formula & symmetry & case & theory & remark & result & experimental value \\
\hline
ordered CuAl0.5Ga0.5O2 & #164 & - & SevenNet-0+D3(BJ) (machine-learned potential) & - & ΔEf -1.7 eV per atom & - \\
Zr3Al & #223 & on the lattice of Nb3Al & DFT (PBE) & doubtful & density of states within about 0.2 eV of the Fermi energy 0.970 states/eV per atom & - \\
MgCu2O3 & P4mm & at 6 GPa & rev-vdW-DF2 & - & volume change -15.58 % & - \\
Fe3Ni3AlSb & #38 & +1.5% biaxial strain in the (001) plane, other dimensions held & DFT (PBEsol) & - & net spin moment 0.8 Bohr magnetons per atom & - \\
SnO2 (tin dioxide) & #152 & - & DFT (PBE) & - & relative total energy (P6222 phase taken as zero) -70.79 meV/atom & - \\
ordered Hf0.5Zr0.5GeO4 & #21 & - & SevenNet-0+D3(BJ) (machine-learned potential) & - & shear modulus (VRH average) 50.20 GPa; E_VRH 137.2 GPa; ν (Hill average) 0.367; polycrystalline longitudinal elastic wave velocity vl 6.343 km/s; isotropic aggregate VS 2.907 km/s; elastic-constant Debye temperature TD 418.6 K & - \\
RuPtInSb & #8 & +1.2% biaxial strain in the (001) plane & r2SCAN meta-GGA & - & maximum first-shell bond length around indium 2.786 angstrom; strain perpendicular to the (001) plane -0.861 % & - \\
GaP (gallium phosphide) & - & - & HSE06 hybrid DFT & - & theoretical band gap 2.3 eV & band gap 2.26 eV (cubic, 300 K) \\
ordered AlP0.5As0.5 & #156 & -3% biaxial strain in the (11-20) plane & SevenNet-0 (machine-learned potential) & - & elastic strain energy 16.31 meV/atom; half-trace of the in-plane stress tensor (compression negative) -3.871 GPa & - \\
α-quartz SiO2 & P3221 & +3% biaxial strain in the (0001) plane, other dimensions held & HSE06 hybrid DFT & - & theoretical lowest direct bandgap 7.527 eV & unstrained SiO2 (P42/mnm): optical gap 8.75 eV (single crystal, 290 K, optical absorption threshold) \\
SnSi5 & #11 & +1% biaxial strain in the (001) plane & GFN1-xTB (tight binding) & - & atomic volume 24 Å^3/atom & - \\
ordered Sn0.25Ge0.75S & #65 & - & DFT (PBE) & - & density 4.555 g/cc; mean nearest-neighbor separation 2.732 angstrom; lattice parameter a 7.845 angstrom; unit cell dimension b 11.06 angstrom; unit-cell parameter c 3.905 angstrom; mean distance d_avg of the 6 nearest atoms from the S site 2.768 angstrom & - \\
Ge2SbInTe5 & #156 & - & DFT-LDA & - & ΔEf -0.1 eV per atom & - \\
MgIn2SiO6 & #187 & - & GW (G₀W₀@PBE) & - & theoretical band gap 1.3 eV & - \\
ordered Mg0.25Cd0.75S0.5Se0.5 & #156 & - & DFT (PBEsol) & - & atomic volume 26 Å^3/atom & - \\
ZrMo2Cr & #10 & - & SevenNet-0 (machine-learned potential) & doubtful: it relaxed to a cell whose proportions differ from the given one's by over 8% & wavenumber of the lowest-lying optical phonon at the Brillouin zone centre (negative if imaginary) 92.65 1/cm & - \\
Ag2SnTe3 & #9 & - & MACE-MPA-0 (machine-learned potential) & - & shear modulus (VRH average) 8.52 GPa; E_VRH 23.52 GPa; ν (Hill average) 0.380; polycrystalline longitudinal elastic wave velocity vl 2.765 km/s; isotropic aggregate VS 1.216 km/s; elastic-constant Debye temperature TD 125.6 K & - \\
Au3Fe & #12 & - & EAM (force field) & - & atomic volume 15 Å^3/atom & - \\
ordered Sc0.25In0.25Al0.5N & #10 & +1.2% shear strain between [001] and [010] & PET-OMAD-S (machine-learned potential) & - & elastic strain energy 0.732 meV/atom; shear stress component 1.917 GPa & - \\
AlBNAs & #25 & at 4 GPa & DFT (PBEsol) & - & theoretical band gap 0.0 eV & - \\
MnCoNi2 & #25 & -4.5% biaxial strain in the (001) plane, other dimensions held & MEAM (force field) & - & elastic strain energy 64.37 meV/atom; half-trace of the in-plane stress tensor (compression negative) -22.75 GPa & - \\
Fe2PtNi & #47 & - & EAM (force field) & - & shear modulus (VRH average) 42.69 GPa; E_VRH 118.0 GPa; ν (Hill average) 0.382; polycrystalline longitudinal elastic wave velocity vl 4.177 km/s; isotropic aggregate VS 1.824 km/s; elastic-constant Debye temperature TD 269.2 K & - \\
Ti2NbMo3 & #65 & +2.4% biaxial strain in the (001) plane, other dimensions held & DFT (PBE) & - & density of states within about 0.2 eV of the Fermi energy 1.089 states/eV per atom & - \\
NbVN2 & Pmm2 & +2.25% biaxial strain in the (001) plane & DFT (PBEsol) & - & maximum first-shell bond length around nitrogen 2.196 angstrom; strain perpendicular to the (001) plane -1.207 % & - \\
Li4MnCo3O8 & #166 & -1% biaxial strain in the (0001) plane & DFT (PBE) & doubtful & density of states within about 0.4 eV of the Fermi energy 0.267 states/eV per atom & - \\
L12 Ni3Pt & Pm-3m & - & r2SCAN meta-GGA & doubtful & mean Fermi velocity ⟨vF⟩ 2.765 10⁵ m/s & - \\
GeSi5C6 & P3m1 & -4.5% biaxial strain in the (0001) plane & SevenNet-l3i5 (machine-learned potential) & - & wavenumber of the lowest-lying optical phonon at the Brillouin zone centre (negative if imaginary) 104.4 1/cm & - \\
Fe3Ni5 & #25 & -1% biaxial strain in the (001) plane & DFT (PBE) & - & net spin moment 1.4 Bohr magnetons per atom & - \\
zinc-blende scandium nitride & - & at 4.5 GPa & HSE06 hybrid DFT & - & theoretical lowest direct bandgap 3.658 eV & ScN (rock-salt, Fm-3m) at ambient pressure: smallest direct gap 2.1 eV \\
In4Al2P3As3 & #25 & -3% biaxial strain in the (001) plane & DFT (PBEsol) & - & maximum first-shell bond length around phosphorus 2.531 angstrom; strain perpendicular to the (001) plane 3.249 % & - \\
ordered MoSSe0.25Te0.75 & #156 & - & rev-vdW-DF2 & - & ΔEf -0.6 eV per atom & - \\
ScGaO3 & R-3 & - & HSE06 hybrid DFT & - & theoretical band gap 6.0 eV & - \\